Computed values

the Ta-W-Ru compound Ta4W3Ru [C2/m, no. 12] was studied in DFT (PBEsol), where its volume equals 16 Å³/atom.
Within DFT-LDA, tetragonal SrSnO3 [I4/mcm] (at 3 GPa) is found to have a volume of 13 Å³/atom. Experimentally, SrSnO3 (Pnma) at ambient pressure has a volume of 13.13 Å³/atom (diffraction).
nickel telluride (Ni3Te4) [C2/m, no. 12] was studied in DFT-LDA, where its volume equals 19 Å³/atom.
wurtzite ZnSe [P63mc, no. 186] (initialized in the wurtzite phase) was studied in SevenNet-l3i5 (machine-learned potential), where its volume equals 24 Å³/atom. In the lab, ZnSe (P63mc) shows a volume of 22.39 Å³/atom (diffraction).
Within rMS-RPBEl, GeSe [P63/mmc, no. 194] (at p = 1 GPa) is found to have a volume of 22 Å³/atom. Measurements on GeSe (Pnma) at ambient pressure find a volume of 22.57 Å³/atom (diffraction).
Within MACE-MPA-0 (machine-learned potential), calcium cobalt antimonide (CaCoSb2) [P4/nmm, no. 129] (at p = 8 GPa) is found to have a volume of 21 Å³/atom.
Within PET-OMat-S (machine-learned potential), In6N2P3Sb [Pm, no. 6] ((010) biaxial strain, ε = +1%) is found to have a volume of 24 Å³/atom.
the Sr-Pd-Cu compound SrPdCu4 [P-6m2, no. 187] ((0001) biaxial strain, ε = -1.5%) was studied in r2SCAN meta-GGA, where its volume equals 16 Å³/atom.
infinite-layer SrCuO2 [P4/mmm, no. 123] ((100) biaxial strain, ε = -2.4%) was studied in MACE-MPA-0 (machine-learned potential), where its volume equals 13 Å³/atom.
CuGePSe [R3m, no. 160] ((10-10) biaxial strain, ε = +0.75%) was studied in DFT (PBEsol), where its volume equals 20 Å³/atom.
Pb2Mg5S4Se3 [R3m, no. 160] was studied in r2SCAN meta-GGA, where its volume equals 27 Å³/atom.
Within SevenNet-0+D3(BJ) (machine-learned potential), O [P42/mnm, no. 136] (remark: doubtful: it relaxed to a cell whose proportions differ from the given one's by over 8%) is found to have a volume of 20 Å³/atom.
Within HSE06 hybrid DFT, TaNi3 [Pmmn] is found to have a volume of 12 Å³/atom. As measured, it has a volume of 12.34 Å³/atom (diffraction).
Pd3Mg7 [Im-3m] was studied in r2SCAN meta-GGA, where its volume equals 20 Å³/atom.
barium tin oxide (Ba6SnO8) [Fm-3m, no. 225] ((001) biaxial strain, ε = -3%) was studied in DFT (PBEsol), where its volume equals 20 Å³/atom.
the Mo-Ru-Ga compound Mo3Ru3Ga2 [R3m, no. 160] ((0001) biaxial strain, ε = +2%) was studied in PET-MAD-S 1.6 (machine-learned potential), where its volume equals 15 Å³/atom.